crystal, space group, case, method, remark, result, experiment
Si3GeO8, Cc, -, r²SCAN, -, ρ 3.305 g/cm^3; average nearest-neighbour interatomic distance 1.621 Å; cell length a 7.235 Å; b-axis length 12.64 Å; lattice constant c 7.204 Å; conventional unit cell angle β 119.6 degrees, -
Ga5N2As2Sb, R3m, "+2% biaxial strain in the (0001) plane, other dimensions held", r²SCAN, -, average nearest-neighbour interatomic distance 2.201 Å; minimum first-shell coordination distance d_min of As 2.385 Å; d_max from As to its first coordination shell 2.487 Å, -
ZrSn2S5Se, "P3m1, no. 156", "(0001) biaxial strain, ε_∥ = +1.6%, ε_⊥ = 0", LDA+SOC, -, calculated VBM–CBM gap 0.65 eV, -
AgBS2, "P21, no. 4", -, GGA-PBEsol, -, calculated VBM–CBM gap 1.22 eV, -
indium aluminum nitride (InAlN2), "Pmc21, no. 26", "(010) biaxial strain, ε = -2.4%", HSE03, -, calculated VBM–CBM gap 2.36 eV, "Al0.5In0.5N (alloy, wurtzite, P63mc): optical gap 2.56 eV (film, sputtered on sapphire, degenerate n-type 10^20-10^21 cm-3, Burstein-Moss shifted)"
scandium aluminum nitride (ScAlN2), "C2/m, no. 12", -, HISS, without LO-TO splitting, ω_max(Γ) 755 cm⁻¹, -
SnIn2Se4, R-3m, -, DFT-LDA, -, K_0 41 GPa, -
Zr-Rh-Pd-Au compound ZrRhPdAu, "Pmmm, no. 47", "uniaxial ε_[010] = +1.6%, ε_⊥ = 0", HSE, -, lowest Γ-point phonon frequency excluding acoustic modes (imaginary reported as negative) 105.2 cm⁻¹, -
tungsten molybdenum carbide (WMo3C4), "P-6m2, no. 187", -, HSE, doubtful: it includes the strain energy of another functional's geometry, heat of formation -0.19 eV/atom, -
CdBiS2Br, "C2/m, no. 12", -, DFT-LDA, -, volume per atom 23.9 Å3/atom, "volume 24.94 Å³/atom (293 K, diffraction)"
Sc-Ni-Cu compound ScNi4Cu, "F-43m, no. 216", under an applied pressure of 2 GPa, r²SCAN, -, cell length a 6.620 Å; ρ 7.859 g/cm^3; average nearest-neighbour interatomic distance 2.466 Å; minimum first-shell coordination distance d_min of Ni 2.327 Å; d_max from Ni to its first coordination shell 2.355 Å; relative change in volume ΔV/V_0 -1.112 %, -
Ba-Ga-In compound BaGa3In, "I4mm, no. 107", -, PET-OMAD-S (machine-learned potential), -, lowest Γ-point phonon frequency excluding acoustic modes (imaginary reported as negative) 22.73 cm⁻¹, -
Cu2PSe4, "I-42m, no. 121", -, r²SCAN+rVV10+SOC, -, volume per atom 21.9 Å3/atom, -
In3Al2P4Sb, R3m, +3% biaxial strain in the (0001) plane, mBEEF, doubtful: the gap is so narrow that the bands may be crossed or inverted, calculated VBM–CBM gap 0.07 eV, -
niobium cobalt platinum silicide (NbCoPtSi2), "I-4m2, no. 119", -, TM, -, calculated VBM–CBM gap 0.00 eV, -
Ru-Pt compound Ru5Pt3, "P-6m2, no. 187", -, GGA-PBEsol, -, volume per atom 14.0 Å3/atom, -
SrZn2P2, P-3m1, -, PET-MAD-S 1.6 (machine-learned potential), -, volume per atom 20.5 Å3/atom, -
Ta-Mo compound TaMo5, "C2/m, no. 12", -, GGA-PBEsol, -, polycrystalline longitudinal sound velocity 6.065 km/s; transverse sound velocity v_t of the polycrystalline aggregate 3.213 km/s; elastic-constant Debye temperature T_D 427.3 K, -
Zr3Ru, Immm, -, r²SCAN+D3(BJ)+SOC, -, density of states within about 0.2 eV of the Fermi energy 0.909 states/eV per atom; mean Fermi velocity ⟨v_F⟩ 3.504 10⁵ m/s, -
CaZn2Al2Se6, P1, -, GGA-PBEsol, -, volume per atom 25.6 Å3/atom, -
cesium actinium lanthanum selenide (Cs2AcLaSe4), "P2/m, no. 10", -, GGA-PBEsol, doubtful, electron effective mass m* 0.53 m0, -
Pb2GeSi9, "P3m1, no. 156", -, WC, doubtful: it includes the strain energy of another functional's geometry, heat of formation 0.23 eV/atom, -
w-BN, P63mc, -4.5% uniaxial strain along [11-20], HSE, -, calculated direct band gap 9.361 eV, "BN (hexagonal layered, P63/mmc): smallest direct gap 6.36 eV (film, 300 K, photocurrent excitation spectroscopy)"
Pb3ZnSTe3, "R3m, no. 160", -, TPSS, doubtful: it includes the strain energy of another functional's geometry, heat of formation -0.27 eV/atom, -